AcOBr (P4/nmm) / rev-vdW-DF2 / crystal density 7.76 g cm⁻³ / decomposition energy (negative if stable) -197 meV/atom; vs observed: density 7.9 g/cm³ (tetragonal, 298 K)
TmZnAsO (P4/nmm), (103) surface / r²SCAN (remark: may be polar) / γ_surf 0.96 J m⁻²
Mg₃MoO₆ (magnesium molybdenum oxide) (R3̄) / HSE / calculated band gap 3.82 eV
titanium oxybromide (Pmmn) / r2SCAN+D4 / calculated band gap 0.29 eV; vs observed: band gap 2.0 eV (single crystal, transmittance edge)
Mo₃Zn₃N (molybdenum zinc nitride) (Fd3̄m) / HSE (remark: without scattering by electrons; metallic, and in good metals electrons carry most of the heat; the lattice part leaves out scattering by electrons, so may be too high) / BTE-calculated a-axis lattice thermal conductivity κ_L at T = 300 K at the HSE06 level 10.04 W/mK / κ_L along b at 300 K (BTE, HSE06) 10.04 W/mK / c-axis κ_l at T = 300 K obtained by solving the BTE at the HSE06 level 10.04 W/mK / direction-averaged LTC in the isotopically pure limit at 300 K (phonon BTE at the HSE06 level) 11.09 W/mK / HSE06 BTE lattice thermal conductivity κ_L in the best-conducting direction at 300 K 10.04 W/mK
CsNdZnTe₃ (cesium neodymium zinc telluride) (Cmcm) / HSE (remark: 4f levels left out) / calculated band gap 2.00 eV
RuMo₂Se₄ (ruthenium molybdenum selenide) (P1̄) / r2SCAN+rVV10 / elastic shear modulus 33 GPa / tensile modulus 82 GPa
luzonite-type In₀.₂₅Ga₀.₇₅As / r2SCAN+rVV10 / max. principal κ_L (300 K, BTE, r2SCAN) 24.37 W/mK / relative increase in κ_ph at T = 300 K with all elements monoisotopic (r²SCAN including dispersion forces) 0.88 %